## ZrTi₉Ge₆ (Amm2, #38)
r2SCAN results
lattice constant a: 5.230 Å
lattice constant b: 13.35 Å
lattice constant c: 7.518 Å
density: 6.063 g/cm³
mean distance to the nearest neighbour: 2.598 Å
shortest distance from Ge to its first shell of neighbours: 2.572 Å

## scandium tantalate (ScTaO₄) (Pc, #7), at 6 GPa
PBEsol results
lattice constant a: 4.937 Å
lattice constant b: 5.066 Å
lattice constant c: 5.040 Å
density: 7.726 g/cm³
mean distance to the nearest neighbour: 1.991 Å
shortest distance from Sc to its first shell of neighbours: 2.035 Å

## In₅AlP₄As₂ (Cm, #8), +1% biaxial strain in the (001) plane
PBEsol results
lattice constant a: 21.84 Å
lattice constant b: 4.197 Å
lattice constant c: 7.161 Å
density: 4.703 g/cm³
mean distance to the nearest neighbour: 2.512 Å
shortest distance from As to its first shell of neighbours: 2.484 Å

## Gd₂TiN₃ (Immm, #71), -1% biaxial strain in the (100) plane
PBEsol results
lattice constant a: 3.280 Å
lattice constant b: 4.669 Å
lattice constant c: 9.899 Å
density: 8.858 g/cm³
mean distance to the nearest neighbour: 2.254 Å
shortest distance from Ti to its first shell of neighbours: 2.179 Å

## germanium monosulfide (GeS), 2D sheet
PBEsol results
lattice constant a: 3.744 Å
lattice constant b: 4.009 Å
mean distance to the nearest neighbour: 2.375 Å
height between the outermost atoms: 2.409 Å
shortest distance from S to its first shell of neighbours: 2.375 Å
longest distance from S to its first shell of neighbours: 2.510 Å

## WMo₂S₄Se₂ (Cm, #8), +0.75% uniaxial strain along [010]
PBE+D3(BJ) results
lattice constant a: 12.39 Å
lattice constant b: 3.222 Å
lattice constant c: 9.614 Å
density: 6.718 g/cm³
mean distance to the nearest neighbour: 2.425 Å
shortest distance from Mo to its first shell of neighbours: 2.391 Å

## Dy₂V₂O₇ (Fd-3m, #227)
PBE+U results
lattice constant a: 10.11 Å
expt.: a = 10.039 Å (X-ray diffraction)

## GeSi5N8 (R-3m), at 9 GPa
PBEsol results
lattice constant a: 5.489 Å
lattice constant c: 13.51 Å
density: 4.594 g/cm³
mean distance to the nearest neighbour: 1.803 Å
shortest distance from Ge to its first shell of neighbours: 1.940 Å
longest distance from Ge to its first shell of neighbours: 1.940 Å

## Cd₂Zn₃Se₄Te (Imm2, #44), -3% biaxial strain in the (001) plane
PBE results
lattice constant a: 4.102 Å
lattice constant b: 4.121 Å
lattice constant c: 31.27 Å
density: 5.430 g/cm³
mean distance to the nearest neighbour: 2.554 Å
shortest distance from Cd to its first shell of neighbours: 2.655 Å

## iron platinum (FePt) (Pm-3m, #221)
PBEsol results
remark: not the ground state
lattice constant a: 3.020 Å
density: 15.12 g/cm³
mean distance to the nearest neighbour: 2.616 Å
shortest distance from Pt to another atom: 2.616 Å
expt.: FePt (P4/mmm): density 15.5 g/cm³ (equiatomic permanent-magnet alloy)

## Mo2S3Te (P3m1), -0.75% uniaxial strain along [0001]
PBE+D3(BJ) results
lattice constant a: 3.232 Å
lattice constant c: 12.36 Å
density: 6.173 g/cm³
mean distance to the nearest neighbour: 2.457 Å
shortest distance from S to its first shell of neighbours: 2.396 Å
longest distance from S to its first shell of neighbours: 2.419 Å

## 1T'-TaTe2 (C2/m), +0.8% biaxial strain in the (001) plane
PBE+D3(BJ) results
lattice constant a: 14.61 Å
lattice constant b: 3.634 Å
lattice constant c: 9.241 Å
density: 9.450 g/cm³
mean distance to the nearest neighbour: 2.743 Å
shortest distance from Te to its first shell of neighbours: 2.672 Å
expt.: TaTe2 (C2/m): a = 14.76, b = 3.63, c = 9.32 Å (X-ray diffraction at room temperature, on the paper's own axes); unstrained TaTe2 (monoclinic, C2/m): density 9.4 g/cm³ (298 K)

## GdFe₆Si₆ (P6/mmm, #191)
PBE+U results
lattice constant a: 4.939 Å
lattice constant c: 7.850 Å

## FePd₂PtNi₄ (P4mm, #99), +2.25% uniaxial strain along [001]
PBE results
lattice constant a: 3.718 Å
lattice constant c: 7.475 Å
density: 11.23 g/cm³
mean distance to the nearest neighbour: 2.553 Å
shortest distance from Pt to its first shell of neighbours: 2.595 Å
longest distance from Pt to its first shell of neighbours: 2.797 Å

## Sn₃Si₄C₃Ge₄ (R3m, #160), at 4 GPa
r2SCAN+rVV10 results
lattice constant a: 3.238 Å
lattice constant c: 79.99 Å
density: 5.451 g/cm³
mean distance to the nearest neighbour: 2.189 Å
shortest distance from Ge to its first shell of neighbours: 2.325 Å
longest distance from Ge to its first shell of neighbours: 2.660 Å

## In₂AsSb (P-4m2, #115), at 3 GPa
r2SCAN results
lattice constant a: 4.400 Å
lattice constant c: 6.227 Å
density: 5.873 g/cm³
mean distance to the nearest neighbour: 2.665 Å

## Hf2WTiO8 (Pm)
PBEsol results
lattice constant a: 4.771 Å
lattice constant b: 3.071 Å
lattice constant c: 9.517 Å
density: 8.534 g/cm³
mean distance to the nearest neighbour: 1.994 Å
β of the conventional cell: 90.51 °

## Ta₅NbC₂N₄ (Cm, #8), +3% uniaxial strain along [001]
r2SCAN results
lattice constant a: 10.48 Å
lattice constant b: 5.826 Å
lattice constant c: 5.405 Å
density: 12.59 g/cm³
mean distance to the nearest neighbour: 2.102 Å
shortest distance from Ta to its first shell of neighbours: 2.053 Å

## Bi4Se3 (R-3m)
PBEsol results
lattice constant a: 4.266 Å
lattice constant c: 39.46 Å
density: 8.593 g/cm³
mean distance to the nearest neighbour: 2.952 Å
expt.: a = 4.27, c = 40 Å (hexagonal axes, R-3m, single crystal, X-ray diffraction)

## Na₂Mn₂AsSb (P4mm, #99)
PBEsol results
lattice constant a: 4.160 Å
lattice constant c: 7.246 Å
density: 4.669 g/cm³
mean distance to the nearest neighbour: 2.732 Å
shortest distance from Na to its first shell of neighbours: 3.106 Å
longest distance from Na to its first shell of neighbours: 3.631 Å

## Zn₄S₃O (Cm, #8), -1.2% biaxial strain in the (010) plane
PBEsol results
lattice constant a: 13.30 Å
lattice constant b: 3.709 Å
lattice constant c: 6.215 Å
density: 4.573 g/cm³
mean distance to the nearest neighbour: 2.142 Å
shortest distance from O to its first shell of neighbours: 1.995 Å

## HfZrSe₄ (C2/m, #12)
PBE+D3(BJ) results
lattice constant a: 13.72 Å
lattice constant b: 3.730 Å
lattice constant c: 6.448 Å
density: 6.674 g/cm³
mean distance to the nearest neighbour: 2.669 Å
β of the conventional cell: 118.0 °

## ScInN₂ (R-3m, #166), at 2 GPa
PBEsol results
lattice constant a: 3.238 Å
lattice constant c: 15.49 Å
density: 6.649 g/cm³
mean distance to the nearest neighbour: 2.253 Å
shortest distance from N to its first shell of neighbours: 2.234 Å
longest distance from N to its first shell of neighbours: 2.312 Å

## collapsed tetragonal Ca122 (I4/mmm, #139), -0.8% biaxial strain in the (110) plane
PBEsol results
lattice constant a: 3.929 Å
lattice constant c: 10.11 Å
density: 6.416 g/cm³
mean distance to the nearest neighbour: 2.439 Å
shortest distance from As to its first shell of neighbours: 2.278 Å
longest distance from As to its first shell of neighbours: 2.278 Å
expt.: unstrained CaFe2As2 (tetragonal ThCr2Si2-type, I4/mmm): a = 3.879, c = 11.74 Å (single crystal, 300 K, single-crystal neutron diffraction)

## TaNb₂N₃ (Amm2, #38), +1% uniaxial strain along [100]
PBE results
lattice constant a: 5.642 Å
lattice constant b: 2.972 Å
lattice constant c: 15.45 Å
density: 10.48 g/cm³
mean distance to the nearest neighbour: 2.216 Å
shortest distance from N to its first shell of neighbours: 2.209 Å

## Cs₃ZnCl₅ (I4/mcm, #140), +1.5% uniaxial strain along [110]
PBEsol results
lattice constant a: 9.200 Å
lattice constant c: 14.25 Å
density: 3.533 g/cm³
mean distance to the nearest neighbour: 2.781 Å
shortest distance from Zn to its first shell of neighbours: 2.254 Å
longest distance from Zn to its first shell of neighbours: 2.256 Å
expt.: unstrained Cs3ZnCl5 (I4/mcm): a = 9.242, c = 14.493 Å (292 K, diffraction)

## CoNiIn (P3m1, #156), +3% biaxial strain in the (0001) plane
PBEsol results
lattice constant a: 4.329 Å
lattice constant c: 5.119 Å
density: 9.292 g/cm³
mean distance to the nearest neighbour: 2.511 Å
shortest distance from Co to its first shell of neighbours: 2.487 Å
longest distance from Co to its first shell of neighbours: 3.074 Å

## PtAu (P-6m2, #187), -0.5% uniaxial strain along [0001]
r2SCAN results
lattice constant a: 2.807 Å
lattice constant c: 4.805 Å
density: 19.85 g/cm³
mean distance to the nearest neighbour: 2.807 Å
shortest distance from Au to its first shell of neighbours: 2.807 Å
longest distance from Au to its first shell of neighbours: 2.898 Å

## ZrAg₅Sn₂ (Pmm2, #25), +1% biaxial strain in the (100) plane
r2SCAN results
lattice constant a: 4.664 Å
lattice constant b: 5.990 Å
lattice constant c: 5.686 Å
density: 9.072 g/cm³
mean distance to the nearest neighbour: 2.925 Å
shortest distance from Sn to its first shell of neighbours: 2.923 Å

## CaPbF4 (R-3m), +1% biaxial strain in the (0001) plane
PBEsol results
lattice constant a: 4.051 Å
lattice constant c: 19.43 Å
density: 5.832 g/cm³
mean distance to the nearest neighbour: 2.389 Å
shortest distance from Ca to its first shell of neighbours: 2.314 Å
longest distance from Ca to its first shell of neighbours: 2.440 Å

## LiFeP (P4/nmm)
r2SCAN results
lattice constant a: 3.672 Å
lattice constant c: 5.836 Å
density: 3.958 g/cm³
mean distance to the nearest neighbour: 2.333 Å
expt.: a = 3.698 Å (tetragonal 111-type, 300 K, powder XRD)

## MgZnSi₂N₄ (P2₁, #4), +1.5% biaxial strain in the (001) plane
PBEsol results
lattice constant a: 5.332 Å
lattice constant b: 5.096 Å
lattice constant c: 6.277 Å
density: 3.931 g/cm³
mean distance to the nearest neighbour: 1.828 Å
shortest distance from Zn to its first shell of neighbours: 2.046 Å